Calculated properties

## BaB2GeO6 (space group R-3, #148)
SCAN results
calculated lowest direct bandgap: 5.063 eV

## Heusler MnCo2Sn, +1% uniaxial strain along [110]
r2SCAN results
net magnetization: 1.31 μB per atom
measured: unstrained MnCo2Sn (Fm-3m): saturation moment per atom 1.27 μB

## TiTaNiAl5 (space group P2, #3)
LDA results
remark: doubtful: it includes the strain energy of another functional's geometry
formation energy from the elements: -0.31 eV/atom

## Hf3Fe (space group P4/mmm, #123)
LAK results
net magnetization: 0.13 μB per atom

## Ti7Sb (space group I4/mmm)
PBEsol results
electronic density of states near the Fermi level (within about 0.2 eV): 1.350 states/eV per atom

## MgMo5S8 (space group F-43m, #216)
MACE-MPA-0 (machine-learned potential) results
average volume per atom: 18.0 Å³/atom

## YMn2C2 (space group I4/mmm), no spin
r2SCAN results
average volume per atom: 11.5 Å³/atom

## C2HCl5 (space group Pnma, #62), +2.4% uniaxial strain along [001]
r²SCAN+D3(BJ) results
cell length a: 10.24 angstrom
lattice constant b: 10.53 angstrom
c: 6.337 angstrom
theoretical density: 1.966 g/cc
average nearest-neighbor distance ⟨dNN⟩: 1.573 angstrom
minimum first-shell coordination distance d_min of Cl: 1.767 angstrom

## WCo3 (space group R-3m, #166)
PBEsol results
formation energy from the elements: -0.13 eV/atom

## CI3F (space group Pnma, #62), at 1.5 GPa
rVV10 results
calculated lowest direct bandgap: 1.484 eV

## Ti2W2SSe7 (space group P3m1, #156)
rev-vdW-DF2 results
electronic density of states near the Fermi level (within about 0.4 eV): 0.307 states/eV per atom

## Hf6SnBi2 (space group P-62m, #189), P-62m order with 42% unlike pairs
PBEsol results
average volume per atom: 22.3 Å³/atom

## AlB2-type TiB2 (space group P6/mmm, #191), +2.25% shear strain between [1-100] and [11-20]
LDA results
electronic density of states near the Fermi level (within about 0.2 eV): 0.125 states/eV per atom
strain energy per atom: 4.102 meV/atom
shearing stress: 7.159 GPa

## Sc2O3 (space group Pbca), +3.6% biaxial strain in the (100) plane
DD-r²SCANH results
calculated lowest direct bandgap: 6.604 eV
measured: unstrained Sc2O3 (Ia-3): band gap 6.0 eV (approximate)

## SeO3 (space group P-421c, #114), at 6 GPa
r²SCAN+D3(BJ) results
calculated band gap Eg: 2.94 eV

## N (space group Immm), at 1.5 GPa
HSE06+D3 results
calculated lowest direct bandgap: 9.457 eV
measured: N2 (Pa-3): optical gap 8.5 eV (film, 6 K, VUV absorption)

## Sn2Ge2Si3 (space group R3m)
r2SCAN results
formation energy from the elements: 0.11 eV/atom

## VCd3 (space group Pm-3m)
MACE-MPA-0 (machine-learned potential) results
remark: not the ground state
average volume per atom: 19.8 Å³/atom

## Si5Ge4Sn (space group Imm2), at 6 GPa
GW (G0W0 from HSE06) results
calculated lowest direct bandgap: 0.583 eV

## RuMoN2 (space group R-3m)
MACE-MPA-0 (machine-learned potential) results
C11: 221.7 GPa
C12: 238.9 GPa
C13: 193.8 GPa
C33: 450.8 GPa
C44: 58.11 GPa

## Hf3ZrO8 (space group I-42m)
PBEsol results
remark: doubtful
direction-averaged hole mass mh (harmonic mean): 1.357 m₀

## CsUAuTe3 (space group Cmcm, #63), +2.4% biaxial strain in the (010) plane
v2-sregTM results
electronic density of states near the Fermi level (within about 0.4 eV): 0.452 states/eV per atom
spin polarization P close to the Fermi level: 95.39 %
largest on-site spin moment: 2.195 μB

## Ba2MgSeO6 (space group Fm-3m, #225)
PBEsol results
average volume per atom: 12.5 Å³/atom

## Pb5CdS3Te3 (space group P3m1, #156)
WC results
remark: doubtful: the gap is so narrow that the bands may be inverted
direction-averaged hole mass mh (harmonic mean): 0.226 m₀